First-principles data

With HSE06, we obtain for Cu2HfSSe2 in C2/m (-1.2% uniaxial strain along [010]) a lattice parameter a of 18.85 angstrom, a lattice parameter b of 3.774 angstrom, a lattice constant c of 6.865 angstrom, a density of 6.766 g/cc, a ⟨d_NN⟩ of 2.402 angstrom and a smallest first-neighbour distance of selenium of 2.398 angstrom.
With r2SCAN, we obtain for Sc3InO in Pm-3m (+1.5% uniaxial strain along [111]) a lattice parameter a of 4.456 angstrom, a density of 4.987 g/cc, a ⟨d_NN⟩ of 2.409 angstrom, a smallest first-neighbour distance of oxygen of 2.228 angstrom, a longest O–neighbour distance in the first coordination sphere of 2.228 angstrom and a mean ε_trans of -0.329 %.
With PBEsol, we obtain for MnFe2Ni in P4/mmm (-0.8% biaxial strain in the (001) plane) (remark: doubtful) a lattice parameter a of 2.423 angstrom, a lattice constant c of 7.091 angstrom, a density of 8.989 g/cc, a ⟨d_NN⟩ of 2.423 angstrom, a smallest first-neighbour distance of iron of 2.423 angstrom and a longest Fe–neighbour distance in the first coordination sphere of 2.482 angstrom.
With r2SCAN, we obtain for YPtAlGe in Cmcm a lattice parameter a of 4.040 angstrom, a lattice parameter b of 18.16 angstrom, a lattice constant c of 4.219 angstrom, a density of 8.234 g/cc, a ⟨d_NN⟩ of 2.631 angstrom and a smallest first-neighbour distance of germanium of 2.436 angstrom.
Experimentally, ZnTe (F-43m) has a density of 5.636 g/cm³ (300 K). With PBEsol, we obtain for zinc telluride in P63/mmc a lattice parameter a of 4.480 angstrom, a lattice constant c of 6.475 angstrom, a density of 5.696 g/cc and a ⟨d_NN⟩ of 2.586 angstrom.
In the lab, AgC2N3 (Pnma) shows a = 16.133, b = 3.612, c = 5.983 Å (diffraction, on the paper's own axes). Calculations on silver dicyanamide in Pnma with r2SCAN yield a lattice parameter a of 16.05 angstrom, a lattice parameter b of 3.508 angstrom, a lattice constant c of 6.199 angstrom, a density of 3.311 g/cc, a ⟨d_NN⟩ of 1.339 angstrom and a smallest first-neighbour distance of carbon of 1.171 angstrom.
Experiment gives CdTe (F-43m) a density of 5.85 g/cm³ (300 K). Calculations on B1 cadmium telluride with r2SCAN yield a lattice parameter a of 6.084 angstrom, a density of 7.078 g/cc, a ⟨d_NN⟩ of 3.042 angstrom, a smallest first-neighbour distance of tellurium of 3.042 angstrom and a longest Te–neighbour distance in the first coordination sphere of 3.042 angstrom.
Calculations on GeSi2 in P-3m1 with r2SCAN yield a lattice parameter a of 3.881 angstrom, a lattice constant c of 19.26 angstrom, a density of 3.406 g/cc and a ⟨d_NN⟩ of 2.378 angstrom.
With PBEsol, we obtain for TiCoCu in I4mm a lattice parameter a of 3.033 angstrom, a lattice constant c of 8.022 angstrom, a density of 7.667 g/cc, a ⟨d_NN⟩ of 2.487 angstrom, a smallest first-neighbour distance of titanium of 2.457 angstrom and a longest Ti–neighbour distance in the first coordination sphere of 3.033 angstrom.
Calculations on Sr3RuO6 in C2/m (-1.5% uniaxial strain along [100]) with r2SCAN yield a lattice parameter a of 9.859 angstrom, a lattice parameter b of 5.879 angstrom, a lattice constant c of 5.987 angstrom, a density of 5.228 g/cc, a ⟨d_NN⟩ of 2.088 angstrom and a smallest first-neighbour distance of strontium of 2.403 angstrom.
Calculations on Hf5Ir in Cmmm (at 4 GPa) with r2SCAN yield a lattice parameter a of 4.824 angstrom, a lattice parameter b of 9.933 angstrom, a lattice constant c of 4.836 angstrom, a density of 15.55 g/cc, a ⟨d_NN⟩ of 2.867 angstrom and an average nearest-neighbor distance at the 8-coordinate Hf site of 2.940 angstrom.
Calculations on Ti4ZnRh in P4/nmm with r2SCAN yield a lattice parameter a of 3.048 angstrom, a lattice constant c of 20.26 angstrom, a density of 6.349 g/cc, a ⟨d_NN⟩ of 2.711 angstrom, a smallest first-neighbour distance of rhodium of 2.678 angstrom and a longest Rh–neighbour distance in the first coordination sphere of 2.680 angstrom.
Calculations on IBr3 in P-1 (at 1 GPa) with HSE06+D3 yield a lattice parameter a of 5.605 angstrom, a lattice parameter b of 6.077 angstrom, a lattice constant c of 8.620 angstrom, a density of 4.495 g/cc, a ⟨d_NN⟩ of 2.600 angstrom and a smallest first-neighbour distance of iodine of 2.511 angstrom.
Calculations on IrCo3 in Imm2 (-0.8% biaxial strain in the (001) plane) with PBEsol yield a lattice parameter a of 2.552 angstrom, a lattice parameter b of 8.074 angstrom, a lattice constant c of 4.412 angstrom, a density of 13.48 g/cc, a ⟨d_NN⟩ of 2.484 angstrom and a smallest first-neighbour distance of cobalt of 2.480 angstrom.
Calculations on Pb3SnSe4 in C2/m (at 1 GPa) with HSE06 yield a lattice parameter a of 14.30 angstrom, a lattice parameter b of 4.307 angstrom, a lattice constant c of 7.465 angstrom, a density of 7.748 g/cc, a ⟨d_NN⟩ of 3.024 angstrom and a smallest first-neighbour distance of lead of 3.051 angstrom.
Experimentally, ErTi2Ga4 (I4/mmm) has a = 6.706, c = 5.47 Å (diffraction) and a density of 7.32 g/cm³ (YbMo2Al4 type, X-ray density, powder diffraction). With PBEsol, we obtain for ErTi2Ga4 in I4/mmm a lattice parameter a of 6.678 angstrom, a lattice constant c of 5.366 angstrom, a density of 7.520 g/cc and a ⟨d_NN⟩ of 2.683 angstrom.
With PBEsol, we obtain for BaCoSe2O8 in R-3 (spins parallel) a lattice parameter a of 5.002 angstrom, a lattice constant c of 22.34 angstrom, a density of 4.962 g/cc and a ⟨d_NN⟩ of 1.805 angstrom.
Measurements on YVO4 (I41/amd) find a = 7.13 Å (ZrSiO4 type) and a density of 4.23 g/cm³ (zircon, single crystal). With r2SCAN, we obtain for zircon-type yttrium orthovanadate a lattice parameter a of 7.130 angstrom, a lattice constant c of 6.296 angstrom, a density of 4.230 g/cc and a ⟨d_NN⟩ of 1.809 angstrom.
Calculations on SbSe2 in R-3m with r2SCAN+D3(BJ) yield a lattice parameter a of 3.839 angstrom, a lattice constant c of 37.62 angstrom, a density of 5.805 g/cc and a ⟨d_NN⟩ of 2.771 angstrom.
With HSE06, we obtain for ordered CdHf0.5Ti0.5O3 in R3 (-1.5% uniaxial strain along [0001]) a lattice parameter a of 5.393 angstrom, a lattice constant c of 14.75 angstrom, a density of 7.338 g/cc, a ⟨d_NN⟩ of 2.013 angstrom, a smallest first-neighbour distance of hafnium of 2.016 angstrom and a longest Hf–neighbour distance in the first coordination sphere of 2.140 angstrom.
When unstrained Na2CrO4 (orthorhombic, Cmcm) is measured, the density is 2.71 g/cm³. Calculations on sodium chromate in R-3 (+1% biaxial strain in the (0001) plane) with r2SCAN yield a lattice parameter a of 14.93 angstrom, a lattice constant c of 9.884 angstrom, a density of 2.536 g/cc, a ⟨d_NN⟩ of 1.827 angstrom, a smallest first-neighbour distance of oxygen of 1.638 angstrom and a longest O–neighbour distance in the first coordination sphere of 1.650 angstrom.
Calculations on ordered Cu2Zn0.5Cd0.5SiS2Se2 in P1 (+1% uniaxial strain along [010]) with r2SCAN yield a lattice parameter a of 6.581 angstrom, a lattice parameter b of 6.698 angstrom, a lattice constant c of 7.721 angstrom, a density of 4.803 g/cc, a ⟨d_NN⟩ of 2.261 angstrom and a smallest first-neighbour distance of sulfur of 2.140 angstrom.
Calculations on MgRh4Al3 in Cmmm (+0.5% biaxial strain in the (001) plane) with r2SCAN yield a lattice parameter a of 6.036 angstrom, a lattice parameter b of 12.07 angstrom, a lattice constant c of 2.980 angstrom, a density of 7.908 g/cc, a ⟨d_NN⟩ of 2.583 angstrom and a smallest first-neighbour distance of rhodium of 2.568 angstrom.
Calculations on IrRhSn4 in P4/mmm with r2SCAN yield a lattice parameter a of 4.502 angstrom, a lattice constant c of 6.352 angstrom, a density of 9.930 g/cc and a ⟨d_NN⟩ of 2.753 angstrom.